Computed values

compound, symmetry, case, theory, result, expt.
C16H2Br2F10N4, P-1, -, r2SCAN+D4, atomic volume 12.2 Å^3/atom, "volume = 12.45 Å³/atom (100 K, diffraction)"
Hf1 Nb2 O10 W1, P4, external pressure of 10 GPa, PBE0, calculated band gap 3.94 eV, -
CoZr4N5, I4/m, spins alternating (001) planes, r2SCAN, atomic volume 11.7 Å^3/atom, -
AlLuO3, R-3c, -, SCAN, atomic volume 12.6 Å^3/atom, -